First-principles data

## TiAsCl (P3m1)
PET-OMAD-S+D3(BJ) (machine-learned potential) results
remark: without LO-TO splitting
highest phonon wavenumber at q = 0 (without LO–TO splitting): 307 cm⁻¹

## Ba$_2$NbZrO$_6$ (#123)
SevenNet-0 (machine-learned potential) results
remark: without LO-TO splitting
highest phonon wavenumber at q = 0 (without LO–TO splitting): 583 cm⁻¹

## ordered Zn$_{0.5}$Hg$_{0.5}$S (#123)
DFT (PBE) results
remark: without LO-TO splitting
highest phonon wavenumber at q = 0 (without LO–TO splitting): 279 cm⁻¹

## K$_2$SeO (#186)
DFT (PBEsol) results
remark: without LO-TO splitting
highest phonon wavenumber at q = 0 (without LO–TO splitting): 546 cm⁻¹

## BaTaAsO2 (P4/mmm)
DFT (PBEsol) results
remark: without LO-TO splitting
highest phonon wavenumber at q = 0 (without LO–TO splitting): 354 cm⁻¹

## 4H-SiC (P63mc), +1.5% biaxial strain in the (0001) plane
DFT (PBE) results
remark: without LO-TO splitting
highest phonon wavenumber at q = 0 (without LO–TO splitting): 881 cm⁻¹
experiment: unstrained SiC (3-layer polytype, F-43m): highest zone-centre phonon = 795 cm⁻¹ (Raman)

## MoSeTe (#186), under 4 GPa pressure
rev-vdW-DF2 results
remark: without LO-TO splitting
highest phonon wavenumber at q = 0 (without LO–TO splitting): 323 cm⁻¹

## cubic antiperovskite Ca$_3$PbO
MACE-MPA-0 (machine-learned potential) results
remark: without LO-TO splitting
highest phonon wavenumber at q = 0 (without LO–TO splitting): 250 cm⁻¹

## r-BN (R3m)
DFT (LDA) results
remark: without LO-TO splitting
highest phonon wavenumber at q = 0 (without LO–TO splitting): 1390 cm⁻¹
experiment: highest zone-centre phonon = 1366 cm⁻¹ (rhombohedral, ABC stacking, powder, Raman spectroscopy)

## ordered Ga$_{0.5}$Al$_{0.5}$N (#8)
DFT (PBE) results
remark: without LO-TO splitting
highest phonon wavenumber at q = 0 (without LO–TO splitting): 691 cm⁻¹

## Te-I, uniaxial strain ∥ [11-20]: +1.5%
DFT (LDA) results
remark: without LO-TO splitting
highest phonon wavenumber at q = 0 (without LO–TO splitting): 125 cm⁻¹
experiment: unstrained Te (P3221): highest zone-centre phonon = 142 cm⁻¹ (Raman)

## In3GaP4 (P-43m), -2% uniaxial strain along [110]
DFT (PBE) results
remark: without LO-TO splitting
highest phonon wavenumber at q = 0 (without LO–TO splitting): 322 cm⁻¹